DFT results

[r2SCAN+rVV10, harmonic] Nb4P3N in P63/mmc: lowest optical phonon frequency ω_opt(Γ) in r2SCAN (< 0 if imaginary) = 67 cm^-1, r2SCAN frequency of the highest-lying Γ phonon before the LO-TO correction = 532 cm^-1, lowest r2SCAN vibrational frequency among modes that double the unit cell (negative for an imaginary mode) = 35 cm^-1, r²SCAN minimum phonon frequency (negative if imaginary, otherwise set to 0) = 0 cm^-1, maximum phonon frequency (r2SCAN) = 543 cm^-1, r²SCAN mean phonon frequency = 284 cm^-1
[r2SCAN+rVV10, harmonic] Mg2P2O6·10H2O in Cm: lowest optical phonon frequency ω_opt(Γ) in r2SCAN (< 0 if imaginary) = 73 cm^-1, r2SCAN frequency of the highest-lying Γ phonon before the LO-TO correction = 3670 cm^-1, lowest r2SCAN vibrational frequency among modes that double the unit cell (negative for an imaginary mode) = 35 cm^-1, r²SCAN minimum phonon frequency (negative if imaginary, otherwise set to 0) = 0 cm^-1, maximum phonon frequency (r2SCAN) = 3685 cm^-1, r²SCAN mean phonon frequency = 1055 cm^-1
[r2SCAN, harmonic] P6Si7Zn3 in #217: lowest optical phonon frequency ω_opt(Γ) in r2SCAN (< 0 if imaginary) = 91 cm^-1, r2SCAN frequency of the highest-lying Γ phonon before the LO-TO correction = 510 cm^-1, lowest r2SCAN vibrational frequency among modes that double the unit cell (negative for an imaginary mode) = 72 cm^-1, r²SCAN minimum phonon frequency (negative if imaginary, otherwise set to 0) = 0 cm^-1, maximum phonon frequency (r2SCAN) = 516 cm^-1, r²SCAN mean phonon frequency = 300 cm^-1
[r2SCAN+rVV10, harmonic] CaPo4Y2 in #12: lowest optical phonon frequency ω_opt(Γ) in r2SCAN (< 0 if imaginary) = 48 cm^-1, r2SCAN frequency of the highest-lying Γ phonon before the LO-TO correction = 191 cm^-1, lowest r2SCAN vibrational frequency among modes that double the unit cell (negative for an imaginary mode) = 24 cm^-1, r²SCAN minimum phonon frequency (negative if imaginary, otherwise set to 0) = 0 cm^-1, maximum phonon frequency (r2SCAN) = 198 cm^-1, r²SCAN mean phonon frequency = 99 cm^-1
[r2SCAN, harmonic] Ru7Si8 in R3: lowest optical phonon frequency ω_opt(Γ) in r2SCAN (< 0 if imaginary) = 143 cm^-1, r2SCAN frequency of the highest-lying Γ phonon before the LO-TO correction = 467 cm^-1, lowest r2SCAN vibrational frequency among modes that double the unit cell (negative for an imaginary mode) = 77 cm^-1, r²SCAN minimum phonon frequency (negative if imaginary, otherwise set to 0) = 0 cm^-1, maximum phonon frequency (r2SCAN) = 479 cm^-1, r²SCAN mean phonon frequency = 262 cm^-1
[r2SCAN, harmonic] ZrTiO4 (zirconium titanate) in #13: lowest optical phonon frequency ω_opt(Γ) in r2SCAN (< 0 if imaginary) = 112 cm^-1, r2SCAN frequency of the highest-lying Γ phonon before the LO-TO correction = 814 cm^-1, lowest r2SCAN vibrational frequency among modes that double the unit cell (negative for an imaginary mode) = 52 cm^-1, r²SCAN minimum phonon frequency (negative if imaginary, otherwise set to 0) = 0 cm^-1, maximum phonon frequency (r2SCAN) = 843 cm^-1, r²SCAN mean phonon frequency = 373 cm^-1 [experiment: ZrTiO4 (zirconium titanate, Zr/Ti disordered, Pbcn): highest zone-centre phonon = 790 cm⁻¹ (powder, Raman spectroscopy)]
[r2SCAN, harmonic] O24Sb7Y9 in #160: lowest optical phonon frequency ω_opt(Γ) in r2SCAN (< 0 if imaginary) = 70 cm^-1, r2SCAN frequency of the highest-lying Γ phonon before the LO-TO correction = 688 cm^-1, lowest r2SCAN vibrational frequency among modes that double the unit cell (negative for an imaginary mode) = 42 cm^-1, r²SCAN minimum phonon frequency (negative if imaginary, otherwise set to 0) = 0 cm^-1, maximum phonon frequency (r2SCAN) = 695 cm^-1, r²SCAN mean phonon frequency = 313 cm^-1
[r2SCAN+rVV10, harmonic] BaSe (barium selenide) in #63: lowest optical phonon frequency ω_opt(Γ) in r2SCAN (< 0 if imaginary) = -17 cm^-1, r2SCAN frequency of the highest-lying Γ phonon before the LO-TO correction = 148 cm^-1, lowest r2SCAN vibrational frequency among modes that double the unit cell (negative for an imaginary mode) = -17 cm^-1, r²SCAN minimum phonon frequency (negative if imaginary, otherwise set to 0) = -17 cm^-1, maximum phonon frequency (r2SCAN) = 183 cm^-1 [experiment: BaSe (Fm-3m): highest zone-centre phonon = 100 cm⁻¹ (infrared reflection TO mode)]
[r2SCAN+rVV10, harmonic] Cs5BiH2 in Cmmm: lowest optical phonon frequency ω_opt(Γ) in r2SCAN (< 0 if imaginary) = 24 cm^-1, r2SCAN frequency of the highest-lying Γ phonon before the LO-TO correction = 657 cm^-1, lowest r2SCAN vibrational frequency among modes that double the unit cell (negative for an imaginary mode) = -6 cm^-1, maximum phonon frequency (r2SCAN) = 706 cm^-1
[r2SCAN, harmonic] Lu2MgNO5Ta in #4: lowest optical phonon frequency ω_opt(Γ) in r2SCAN (< 0 if imaginary) = 70 cm^-1, r2SCAN frequency of the highest-lying Γ phonon before the LO-TO correction = 865 cm^-1, lowest r2SCAN vibrational frequency among modes that double the unit cell (negative for an imaginary mode) = 52 cm^-1, r²SCAN minimum phonon frequency (negative if imaginary, otherwise set to 0) = 0 cm^-1, maximum phonon frequency (r2SCAN) = 894 cm^-1, r²SCAN mean phonon frequency = 351 cm^-1
[r2SCAN, harmonic] LaGaAl in P6/mmm: lowest optical phonon frequency ω_opt(Γ) in r2SCAN (< 0 if imaginary) = 35 cm^-1, r2SCAN frequency of the highest-lying Γ phonon before the LO-TO correction = 413 cm^-1, lowest r2SCAN vibrational frequency among modes that double the unit cell (negative for an imaginary mode) = 37 cm^-1, r²SCAN minimum phonon frequency (negative if imaginary, otherwise set to 0) = 0 cm^-1, maximum phonon frequency (r2SCAN) = 413 cm^-1, r²SCAN mean phonon frequency = 156 cm^-1
[r2SCAN, harmonic] Ta4H3 in I-43d: lowest optical phonon frequency ω_opt(Γ) in r2SCAN (< 0 if imaginary) = 118 cm^-1, r2SCAN frequency of the highest-lying Γ phonon before the LO-TO correction = 1442 cm^-1, lowest r2SCAN vibrational frequency among modes that double the unit cell (negative for an imaginary mode) = 80 cm^-1, r²SCAN minimum phonon frequency (negative if imaginary, otherwise set to 0) = 0 cm^-1, maximum phonon frequency (r2SCAN) = 1455 cm^-1, r²SCAN mean phonon frequency = 647 cm^-1